DFT results

HSE06 run on WMoIrAl in F-43m finished: K_0 = 282 GPa
HSE06 run on CaMg5As4 in P-3m1, -4.5% biaxial strain in the (10-10) plane finished: calculated band gap E_g = 1.27 eV
rVV10 run on PbCl4 (lead tetrachloride) in C2/c, at 4.5 GPa finished: mean atomic volume = 24.3 Å^3/atom; vs experiment: PbCl4 (C2/c) at ambient pressure: volume 30.40 Å³/atom (150 K, diffraction)
HISS run on TiCrN in P4/nmm finished: mean atomic volume = 10.0 Å^3/atom